First-principles data

* rhombohedral potassium iodate: r²SCAN (remark: of the electrons alone, at long wavelengths) n 1.84 [lab value: KIO3 (triclinic, P1): refractive index = 1.828 (single crystal, at 500 nm, middle principal value)]
* L12 FeNi<sub>3</sub> (No. 221): r²SCAN+D3 magnetization M 1.32 μB per atom [lab value: saturation moment per atom = 1.183 μB (magnetic induction)]
* half-Heusler ZrNiSn (F-43m): rVV10 shear modulus (isotropic average) 70.0 GPa, Young's modulus (isotropic average) 175 GPa, polycrystalline Poisson's ratio ν 0.253, C<sub>11</sub> 222 GPa, C<sub>12</sub> 66.4 GPa, C<sub>13</sub> 66.4 GPa [lab value: shear modulus = 85 GPa (half-Heusler, isotropic polycrystal, printed as c44, RUS), Young's modulus = 214 GPa (half-Heusler, polycrystal, RUS), Poisson's ratio = 0.262 (half-Heusler, polycrystal, RUS)]
* LaB6 (Pm-3m): r²SCAN+D3 cell volume per atom 10.1 A^3/atom [lab value: volume = 10.26 Å³/atom (diffraction)]
* CdI2-type palladium ditelluride: r²SCAN cell volume per atom 25.1 A^3/atom [lab value: volume = 23.90 Å³/atom (113 K, diffraction)]
* europium(III) tungstate (Eu<sub>2</sub>W<sub>3</sub>O<sub>12</sub>) (No. 15): B3LYP cell volume per atom 14.6 A^3/atom [lab value: volume = 13.89 Å³/atom (diffraction)]
* 1T-zirconium disulphide (No. 164): r²SCAN+rVV10, harmonic (remark: without LO-TO splitting) highest Γ-point phonon frequency 328 cm^-1 [lab value: highest zone-centre phonon = 332.7 cm⁻¹ (1T trigonal (phase I), powder, Raman scattering)]
* In2Te3 (Imm2), on the r2SCAN+rVV10 structure: QSGW calculated VBM–CBM gap 1.36 eV [lab value: In2Te3 (α, F-43m): band gap = 1.1 eV (298 K)]
* Cu<sub>3</sub>Mg(OH)<sub>6</sub>Cl<sub>2</sub> (No. 164): LAK v<sub>L</sub> 5.21 km/s, S-wave velocity V<sub>S</sub> 2.93 km/s, θ<sub>D</sub> 429 K
* magnesium aluminium oxide spinel (No. 227): r²SCAN shear modulus (isotropic average) 108 GPa, Young's modulus (isotropic average) 275 GPa, polycrystalline Poisson's ratio ν 0.275, C<sub>11</sub> 287 GPa, C<sub>12</sub> 162 GPa, C<sub>13</sub> 162 GPa [lab value: shear modulus = 110 GPa (spinel, 298 K), Young's modulus = 238 GPa (spinel, ceramic, 298 K), Poisson's ratio = 0.26 (spinel, polycrystal, 293 K), C11 = 282 GPa (single crystal), C12 = 152.6 GPa (cubic spinel, single crystal, 300 K, Brillouin light scattering)]
* PdPb<sub>2</sub> (No. 140): BLYP v<sub>L</sub> 2.39 km/s, S-wave velocity V<sub>S</sub> 0.880 km/s, θ<sub>D</sub> 97.6 K [lab value: Debye temperature = 147 K (single crystal, calorimetric, normal-state low-temperature specific heat)]
* scheelite-type BaWO4 (I41/a): PBE0 static dielectric constant ε<sub>0</sub> 8.9 [lab value: static permittivity = 8.4 (powder, microwave permittivity measurement)]